{"formula": "CsCl-type silver(I) fluoride", "case": "(001) in-plane biaxial strain of +1%", "xc": "LDA", "remark": "without LO-TO splitting", "highest optical phonon frequency at Γ [cm^-1]": 176, "experiment": "unstrained AgF (Fm-3m): zone-centre TO phonon 176 cm⁻¹ (low temperature)"}
{"formula": "Ag2Cu3PdSn2", "sg": "Pm, No. 6", "xc": "PET-OMAD-S (machine-learned potential)", "remark": "without LO-TO splitting", "highest optical phonon frequency at Γ [cm^-1]": 200}
{"formula": "ordered Ge0.25Si0.75", "sg": "P21/m, No. 11", "xc": "PBE", "remark": "without LO-TO splitting", "highest optical phonon frequency at Γ [cm^-1]": 487, "experiment": "Ge0.25Si0.75 (diamond-type random alloy, Fd-3m): highest zone-centre phonon 502 cm⁻¹ (film, 300 K, Raman scattering)"}
{"formula": "hcp Cu", "sg": "P63/mmc", "case": "+0.8% biaxial strain in the (0001) plane", "xc": "GFN1-xTB (tight binding)", "remark": "without LO-TO splitting", "highest optical phonon frequency at Γ [cm^-1]": 150}